PBEsol run on monoclinic Hg4Mg2Se5S [Cm], under biaxial strain of -0.75% in the (100) plane finished: atomic volume = 27 Å³ per atom
PBEsol run on monoclinic Ti3ZrHf2N6 [C2/m], at a pressure of 12 GPa finished: electronic DOS in a window of about ±0.4 eV centered on the Fermi energy = 0.360 states/eV per atom
PET-OMat-S (machine-learned potential) run on rhombohedral FeAlB2O6 [R-3] (remark: not the ground state) finished: softest optical mode frequency at q = 0 (negative if unstable) = 243.0 cm-1
PBEsol run on monoclinic MoInO4F [C2/m] (remark: doubtful: two programs disagree under PBEsol) finished: softest optical mode frequency at q = 0 (negative if unstable) = 23.16 cm-1
EAM (force field) run on L12 Pt3Ti, uniaxially strained by +2% along [111], zero transverse strain (remark: without LO-TO splitting) finished: highest Γ-point phonon frequency = 234 cm-1
r²SCAN run on monoclinic Mg3BeSeTe2S [Cm] finished: formation energy = -1.0 eV atom⁻¹
HSE06 run on monoclinic In2GeBi2 [C2/m] (remark: doubtful) finished: formation energy = 0.2 eV atom⁻¹
r²SCAN run on monoclinic ordered In0.2Al0.8Sb [Cm] finished: average ε_∞ = 10.93, polarization-averaged long-wavelength refractive index = 3.305
r²SCAN run on Ba4Mg4CuAg3 [I4mm] finished: atomic volume = 31 Å³ per atom
PBEsol run on trigonal Ga2CrSe4 [P-3m1] finished: electronic DOS in a window of about ±0.2 eV centered on the Fermi energy = 0.416 states/eV per atom, spin polarization ratio near the Fermi energy = 62.96 %, max. atomic spin moment m_s = 3.900 μB
PBEsol run on rhombohedral Mn2Ba3O8 [R-3m] finished: atomic volume = 15 Å³ per atom [measured: volume = 15.53 Å³/atom (295 K, diffraction)]
r²SCAN run on rhombohedral TlK2AsCl6 [R3] finished: softest optical mode frequency at q = 0 (negative if unstable) = 42.93 cm-1, average ε_∞ = 3.559, polarization-averaged long-wavelength refractive index = 1.887
r²SCAN run on tetragonal ordered Sc0.75Al0.25N [I4/mmm], at a pressure of 2.5 GPa finished: calculated E_gap = 0.8 eV
HSE06 run on orthorhombic CdBaF4 [Cmcm] finished: calculated E_gap = 5.8 eV
HSE06 run on MgZrAuAg [F-43m] finished: atomic volume = 19 Å³ per atom
PET-OMat-S (machine-learned potential) run on orthorhombic Pb4Ni [Fmmm] finished: atomic volume = 29 Å³ per atom